First-principles data

1. NiAs-type BiRh: r2SCAN+rVV10 V/N 20.7 Å^3/atom; vs observed: volume 20.55 Å³/atom (diffraction)
2. Cr-Mn-Ni-Al compound CrMn8Ni9Al18 (space group #12), (111) slab: r²SCAN γ_surf 1.89 J/m^2
3. YAlC (space group Cmcm), (130) surface: r2SCAN+D4 E_vac − EF 2.86 eV
4. Na2SrO2 (space group P-3m1): r2SCAN+rVV10 shear modulus μ 45 GPa, E 111 GPa
5. potassium sodium antimonide (KNa2Sb) (space group #225): r²SCAN magnetic moment 0.00 Bohr magnetons per atom
6. Sm2MnRhO6 (space group P-1), ion: Cu, by: interstitial, directions: 1: HSE06 (on a learned potential's structures, which DFT didn't relax again where its forces were small, with any size correction from that potential's own relaxations, and in HSE06's lattice) HSE06 migration barrier of interstitial Cu along the lowest-energy path 1.032 eV
7. Sm-Pd-Cu compound Sm4PdCu3 (space group #25): r²SCAN (remark: 4f moments left out) magnetic moment 0.00 Bohr magnetons per atom
8. Fe7O16Si4 (space group #14), neutral vacant O site (Va_O): r²SCAN ΔM_tot per vacancy 0.16 μ_B
9. AsCsSe3 (space group #4): r2SCAN+rVV10 V/N 33.2 Å^3/atom
10. barium platinum antimonide (Ba3Pt2Sb3) (space group #63), (010) slab: r²SCAN adsorption energy of OH calculated with the r²SCAN functional -0.88 eV, adsorption energy of OOH calculated with the r²SCAN functional 2.31 eV, adsorption energy of OH relative to that of OOH at the r²SCAN level -3.189 eV
11. BaAg3Zn2 (space group Cmcm), (010) surface: r2SCAN+rVV10 γ_surf 0.98 J/m^2
12. lithium silver fluoride (LiAgF2) (space group #166): r²SCAN V/N 11.8 Å^3/atom
13. Sr4CdO5 (space group I4/m): r²SCAN magnetic moment 0.00 Bohr magnetons per atom
14. Lu-Co-Al compound LuCoAl (space group #38): r²SCAN mean energy for a set of vacant lattice sites 1.50 eV
15. BaSrAlTaO6 (space group F-43m): r²SCAN magnetic moment 0.00 Bohr magnetons per atom
16. calcium iron arsenide (CaFe4As3) (space group #62): r²SCAN E_f -0.39 eV/atom